DFT results

Crystal, Symmetry, Case, Theory, Result, experiment
Al2SeS, R3m, -, PBE+D3(BJ), conduction-band effective mass 0.46 m₀, -
Fe4EuB4, "P42/n, No. 86", -, PBE+U, cell length a 7.050 Å; c lattice constant 3.822 Å, -
ordered CdS0.6Se0.4, "R3m, No. 160", "ε_[0001] = -0.75%, uniaxial", PET-MAD-S 1.6 (machine-learned potential), average volume per atom 26.6 Å^3/atom, -
wurtzite AlN, "P63mc, No. 186", "ε_[11-20] = +1.2%, uniaxial", GGA-PBE, average volume per atom 10.7 Å^3/atom, unstrained AlN (P63mc): volume 10.43 Å³/atom (diffraction)
MgCdPb2O4, I4mm, -, rVV10, E_form -1.39 eV per atom, -
HgCd3STe3, "P3m1, No. 156", -, Stillinger-Weber (force field), average volume per atom 31.4 Å^3/atom, -
Nb4VC2N3, P-6m2, -, GGA-PBEsol, density of states within about 0.2 eV of the Fermi energy 0.489 states/eV per atom, -
K2SeBr6, "Fm-3m, No. 225", -, PBE0@PBE, theoretical direct band gap 3.700 eV, -